Computed values

Task: estimate the DFT-r2SCAN result for hexagonal B4 V1 Y1 in P6/mmm.
Answer: formation energy per atom -0.7 eV atom⁻¹

When unstrained Sr2TiO4 (I4/mmm) is measured, the highest zone-centre phonon is 578 cm⁻¹ (powder, Raman).
Task: estimate the DFT-PBEsol result for Ruddlesden-Popper Sr2TiO4 in I4/mmm (+1.5% shear strain between [001] and [110]) (remark: without LO-TO splitting).
Answer: top zone-centre optical mode 557 cm-1

Q: What does DFT-HSE06 give for tetragonal Cu2 Hf1 S4 Zn1 in I-42m (+1.6% biaxial strain in the (001) plane)?
A: The theoretical band-gap energy is 2.3 eV.

Task: estimate the DFT-r2SCAN result for tetragonal Co1 Nb1 Ti4 in P4/mmm (+2.25% shear strain between [001] and [100]).
Answer: DOS within ~0.2 eV of E_F 1.045 states/eV per atom, spin polarization near the Fermi level 2.10 %, total energy per atom referenced to zero strain 1.421 meV per atom and shear stress component 1.246 GPa

Q: What does DFT-PBEsol give for orthorhombic Mg4 Ni1 Rh1 in Cmmm (-2% biaxial strain in the (010) plane)?
A: The DOS within ~0.2 eV of E_F is 0.400 states/eV per atom.

Q: What does DFT-r2SCAN give for rhombohedral Al1 Cs3 H3 Sb3 Sc2 in R3?
A: The formation energy per atom is -0.6 eV atom⁻¹.

Q: What does DFT-r2SCAN give for orthorhombic ordered In0.5Al0.5P0.5Sb0.5 in Pmm2 (at 0.5 GPa) (remark: without LO-TO splitting)?
A: The top zone-centre optical mode is 370 cm-1.

Task: estimate the PET-OMAD-S (machine-learned potential) result for trigonal ordered Cd0.125Zn0.875S0.875Se0.125 in P3m1 (remark: without LO-TO splitting).
Answer: top zone-centre optical mode 336 cm-1